Simulation summary

When the (11-1) surface of monoclinic La2Ir2In [C2/c] is calculated with r²SCAN, the electron work function is 3.16 eV.
We ran r²SCAN on monoclinic Pt6CdZn3 [P21/m] and found that its magnetization M is 0.00 μ_B/atom.
When tetragonal Ag2BeSnS4 [I-42m] is calculated with DD-RSH-CAM with spin-orbit coupling, the calculated band-gap energy is 1.85 eV.
We ran r2SCAN+rVV10 on monoclinic Na2Zn2S3 [P21/c] and found that its formation enthalpy is -1.07 eV per atom.
When trigonal Sc2TeO6 [P321] is calculated with an optimally tuned hybrid (PBE-based, with a spin-orbit correction), the offset of the lowest direct gap above the band gap, calculated with the optimally tuned hybrid is 0.10 eV.
We ran r²SCAN on the (102) surface of Co5SiB2 [I4/mcm] and found that its electron work function is 4.86 eV.
We ran the study of a defect (r2SCAN, against HSE06's band edges) on P replacing S (P_S) in monoclinic Cu2SiS3 [Cc] and found that its ΔHf of the defect at EF = E_VBM + Eg/2 in its most favorable growth limit is 0.64 eV.
When clinohedrite (CaZnSiO4·H2O) is calculated with GGA-PBEsol, the V/N is 10.6 Å³ per atom. Measurements on CaZnSiO4·H2O (Cc) find a volume of 10.78 Å³/atom (diffraction).
When Ni2In-type CaF2 [P63/mmc] is calculated with r²SCAN, the formation enthalpy is -4.05 eV per atom. Measurements on CaF2 (Fm-3m) find a formation enthalpy of -1220 kJ/mol, or -4.215 eV/atom (298 K).
We ran r²SCAN on perovskite ScVO3 (remark: the magnetic order is undecided) and found that its magnetization M is 0.00 μ_B/atom.
When rhombohedral Zn2GeO4 [R-3] is calculated with HSE, the n-type Fermi surface complexity factor Nv*K* from HSE06 is 1, the effective mass m* of electrons along the axis of smallest mass from the HSE06 hybrid functional is 0.32 m_0, the HSE06 electron effective mass along the heaviest direction is 0.34 m_0, the smallest HSE06-calculated vertical energy difference between the electron band and the next band near the CB edge is 2.78 eV, the assured electron complexity factor (HSE06) is 1 and the assured DOS mass md* for electrons from HSE06 is 0.33 m_0.
When orthorhombic Sc2Mn3Co [Cmcm] is calculated with r²SCAN, the calculated band-gap energy is 0.00 eV.